ZnBe2Te3 (I-4m2), temperature: 300 by Boltzmann equation in PET-MAD, on a structure that the potential relaxed and DFT didn't -> fractional contribution of the wave-like channel to κph at T = 300 K from the BTE using a machine-learning potential (MLP) 0.20 %, fractional four-phonon scattering rate Γ4/Γ_tot of heat-carrying phonons at 300 K from the Boltzmann transport equation (BTE) using an ML interatomic potential 9.5 %, thermal-conductivity-weighted median phonon mean free path at 300 K from the BTE with a machine-learning interatomic potential 209.0 nm, a-axis lattice thermal conductivity at 300 K (BTE, machine-learned potential) 26.21 W/m·K, κph,b (300 K, MLIP + BTE) 26.21 W/m·K, c-axis lattice thermal conductivity at 300 K from the Boltzmann transport equation with a machine-learned potential 18.06 W/m·K
BeCoAlO4 (P4_122), temperature: 300 by Boltzmann equation in the hybrid HSE06 -> direction-averaged lattice thermal conductivity κ_lat at 300 K from the HSE06 phonon BTE 44.34 W/m·K, smallest eigenvalue of the HSE06 κl tensor at 300 K 43.1 W/m·K, κL,max/κL,min at 300 K (HSE06, BTE) 1.09, mode-averaged relative phonon linewidth ⟨Γ/ω⟩ (HSE06 + BTE, 300 K) 0.33 %, ratio of coherences' conductivity κC to total lattice thermal conductivity at 300 K (Boltzmann equation, HSE06) 1.34 %
lithium vanadium disulfide (LiVS2) (R3m), temperature: 300 by r2SCAN (remark: without scattering by spins) -> largest eigenvalue of κ_lat (r2SCAN, phonon BTE, T = 300 K) 14.36 W/m·K, average LTC at 300 K excluding isotope scattering, from r2SCAN Boltzmann transport calculations 10.58 W/m·K, lattice thermal conductivity along the a axis at 300 K from the Boltzmann transport equation with r2SCAN 14.36 W/m·K, b-axis κl at T = 300 K obtained by solving the BTE with the r²SCAN functional 14.36 W/m·K, phonon thermal conductivity along the c axis at 300 K from r2SCAN Boltzmann transport calculations 2.58 W/m·K
Ga2GeSbAs (Imm2), wavelength: 850, thickness: 800, diameter: 10, bias: 2.8, gap: HSE06, bands: hse06 by a photodiode's simulation (drift-diffusion, with HSE06's gap and carriers and r2SCAN+rVV10's spectrum) -> PD bandwidth 85.98 GHz, photodiode quantum efficiency (QE) at 850 nm 96 %, bandwidth-efficiency product 82.47 GHz, photocurrent density at saturation 27822.8 A/cm²
BeSiS3 (C222_1) by r2SCAN+rVV10 -> average volume per atom 17.9 Å³/atom
monoclinic zinc tungstate by HSE06 -> calculated energy gap 4.41 eV
Mg5HgSi (P4/mmm) by r2SCAN -> formation energy per atom -0.12 eV/atom
Tc9Ni (P2_1/m) by r2SCAN -> formation energy per atom -0.03 eV/atom
ordered Ga0.5Al0.5Ge0.5Si0.5As (P3m1) by r2SCAN -> lattice thermal conductivity along the a axis at 300 K from the Boltzmann transport equation with r2SCAN 52.88 W/m·K, b-axis κl at T = 300 K obtained by solving the BTE with the r²SCAN functional 52.88 W/m·K, phonon thermal conductivity along the c axis at 300 K from r2SCAN Boltzmann transport calculations 37.97 W/m·K, phonon mean free path at 50% cumulative lattice thermal conductivity at 300 K (BTE, r2SCAN) 258.6 nm, average LTC at 300 K excluding isotope scattering, from r2SCAN Boltzmann transport calculations 51.70 W/m·K, four-phonon contribution to the total scattering rate of heat-carrying phonons at 300 K (BTE, r2SCAN) 9.8 %
Sc3Mg7N2 (R-3m), pair: Mg Sc by PET-MAD scaled to r2SCAN, in a cluster expansion on structures that the potential relaxed and DFT didn't (remark: or higher, for two elements that lie mostly apart) -> order–disorder transition temperature from an MLIP-based cluster expansion scaled to DFT 4000 K, complete disordering temperature (MLIP-based cluster expansion, scaled to DFT) 4000 K
CuPtO2 (Pmna), temperature: 300 by Boltzmann equation in PET-OMat, on a structure that the potential relaxed and DFT didn't (remark: without scattering by spins) -> mean lattice thermal conductivity κL at 300 K (BTE, machine learning potential) 26.84 W/m·K, BTE-calculated κ_latt in the direction of easiest heat flow at 300 K (ML interatomic potential) 34.31 W/m·K, phonon thermal conductivity κph in the direction where it is lowest, from the Boltzmann equation with an ML potential at 300 K 18.78 W/m·K, lattice thermal conductivity anisotropy ratio κ_max/κ_min at 300 K (BTE, machine-learned potential) 1.83, orientation-averaged phonon thermal conductivity at 300 K excluding phonon-isotope scattering (BTE with MLIP force constants) 27.27 W/m·K, a-axis lattice thermal conductivity at 300 K (BTE, machine-learned potential) 34.31 W/m·K
YCo4B (P6/mmm) by r2SCAN -> formation energy per atom -0.21 eV/atom
SmHgMo2O8 (P-1) by r2SCAN+rVV10 -> formation energy per atom -2.34 eV/atom
In2TiSe5 (P-1) by r2SCAN+rVV10 -> calculated energy gap 0.49 eV
YCI (C2/m) by r2SCAN+D4 -> average volume per atom 24.9 Å³/atom; vs experimental value: volume 24.03 Å³/atom (diffraction)
KP3 (P1) by LAK -> net magnetic moment μ 0.00 Bohr magnetons per atom